{"formula": "ZrPbSi₂O₈", "sg": "Pmmm", "case": "P = 7.5 GPa", "xc": "GGA-PBE", "computed smallest direct gap [eV]": 0.540}
{"formula": "TaVO4", "sg": "P21/c", "xc": "LAK", "net moment [μB/atom]": 0.3}
{"formula": "Pt₃Cd₃Sn₂", "sg": "Pmm2", "case": "biaxial ε_∥ = +1%, (001) plane", "xc": "GGA-PBE", "longest distance from Pt to its first shell of neighbours [Å]": 3.120}
{"formula": "SnSi₅C₆", "sg": "P3m1", "xc": "GGA-PBE", "hole mass (harmonic mean over directions) [m_e]": 0.614}
{"formula": "CaMg₂Sb₂", "sg": "P3̄m1", "case": "ε_[11̄00] = +2.4%, uniaxial", "xc": "GLLB-SC", "computed smallest direct gap [eV]": 2.269}
{"formula": "Fe₂Ni", "sg": "Cmme", "xc": "DFT-LDA", "density of states within about 0.2 eV of the Fermi level [states/eV per atom]": 1.084, "spin polarisation near the Fermi level [%]": 4.04, "largest spin moment on one atom [μB]": 2.265}
{"formula": "TiSn₂Se₆", "sg": "R3̄", "case": "biaxial ε_∥ = -1.5%, (0001) plane", "xc": "DFT-LDA", "volume [Å³/atom]": 23}
{"formula": "monoclinic silver(I) carbonate", "case": "+3.6% shear deformation between [100] and [010]", "lab value": "unstrained Ag2CO3 (monoclinic, P21/m): band gap = 2.5 eV", "xc": "GW (G0W0 from PBEsol)", "computed band gap [eV]": 1.8}
{"formula": "MnFeP₂", "sg": "Pmn2₁", "xc": "GGA-PBEsol", "longest distance from Mn to its first shell of neighbours [Å]": 2.311}
{"formula": "W3MoFe8", "sg": "P3m1", "xc": "r²SCAN", "remark": "doubtful: it includes the strain energy of another functional's geometry", "energy of formation [eV/atom]": 0.2}
{"formula": "platinum(IV) sulfide", "sg": "P3̄m1", "case": "ε_[11̄00] = +3%, uniaxial", "lab value": "unstrained PtS2 (P-3m1): band gap = 0.7 eV (powder, quoted from Hulliger)", "xc": "optB88-vdW", "computed band gap [eV]": 0.2}
{"formula": "GeSi₃", "sg": "Cm", "case": "ε_[001] = +2%, uniaxial", "xc": "GGA-PBE", "hole mass (harmonic mean over directions) [m_e]": 0.256, "energy relative to the unstrained cell [meV/atom]": 3.322, "uniaxial stress, positive in tension [GPa]": 2.293}
{"formula": "Ba2ScTaO6", "sg": "Pmm2", "case": "-3% biaxial strain in the (010) plane, other dimensions held", "xc": "LAK", "remark": "doubtful", "hole mass (harmonic mean over directions) [m_e]": 1.666}
{"formula": "SrMnOsO4", "sg": "I4mm", "xc": "GGA-PBEsol", "density of states within about 0.2 eV of the Fermi level [states/eV per atom]": 0.391, "spin polarisation near the Fermi level [%]": -6.64, "largest spin moment on one atom [μB]": 3.783}
{"formula": "Zr₂PbSi", "sg": "Pmn2₁", "xc": "GGA-PBE", "energy of formation [eV/atom]": -0.4}
{"formula": "CdZn₂SSe₂", "sg": "P3m1", "case": "P = 1.5 GPa", "xc": "r²SCAN", "mean electronic relative permittivity": 6.085}